H₆IrKSr (F4̄3m, No. 216) by r²SCAN => mean atomic volume 12.9 Å³ per atom
iron iodate (Fe(IO₃)₃) (P6₃, No. 173) by r²SCAN => mean atomic volume 15.1 Å³ per atom
CaRu₂Sb₃ (Cmcm, No. 63) by r²SCAN => mean atomic volume 21.6 Å³ per atom
Mn2OF3 (Cmcm) by r²SCAN+U => mean atomic volume 11.9 Å³ per atom
Au₃Yb₅ (I4/mcm, No. 140) by r²SCAN => mean atomic volume 25.9 Å³ per atom; vs lab value: volume 27.06 Å³/atom (diffraction)
La₃MnS₆ (Cmc2₁, No. 36) by r²SCAN+rVV10 => mean atomic volume 25.9 Å³ per atom
La₄PtRh₃ (Pmm2, No. 25) by r²SCAN => mean atomic volume 24.0 Å³ per atom
CMn₂ (Pbcn, No. 60) by r²SCAN => mean atomic volume 10.5 Å³ per atom
PtGeAs (P21/c) by r²SCAN => mean atomic volume 18.2 Å³ per atom
GeLi₂PuSe₄ (P2/m, No. 10) by r²SCAN => mean atomic volume 22.6 Å³ per atom
ordered RhGe₀.₅Si₀.₅ (P2₁/m, No. 11) by r²SCAN => mean atomic volume 14.4 Å³ per atom
Ga₄LaNi₃ (P4/mmm, No. 123) by r²SCAN => mean atomic volume 16.3 Å³ per atom
Fe₉Se₈ (P4mm, No. 99) by r²SCAN => mean atomic volume 20.6 Å³ per atom
La3GaSi2 (Pnma) by r²SCAN => mean atomic volume 26.9 Å³ per atom
BrCdCs₂I₃ (Immm, No. 71) by r²SCAN+rVV10 => mean atomic volume 44.0 Å³ per atom
CoLa₃Pt (P2₁/c, No. 14) by r²SCAN => mean atomic volume 26.3 Å³ per atom
Pt₅Rh (C2/m, No. 12) by r²SCAN => mean atomic volume 15.1 Å³ per atom
Ag2ScZr2S6 (P-31m) by r²SCAN => mean atomic volume 20.7 Å³ per atom
Li₂PbSe₄Si (Cm, No. 8) by r²SCAN => mean atomic volume 23.7 Å³ per atom
C₂₄H₃₀O₁₈P₆Tb₂ (P1̄, No. 2) by r²SCAN+rVV10 => mean atomic volume 10.2 Å³ per atom
CoCu₄Ge₂S₇ (C2, No. 5) by r²SCAN => mean atomic volume 18.2 Å³ per atom
SrLaMg2Ru (P4/mmm) by r²SCAN => mean atomic volume 29.5 Å³ per atom
Mo₄Nb₃Ta₂ (P3̄m1, No. 164) by r²SCAN => mean atomic volume 16.8 Å³ per atom
MgPd₂ (I4/mmm, No. 139) by r²SCAN => mean atomic volume 15.3 Å³ per atom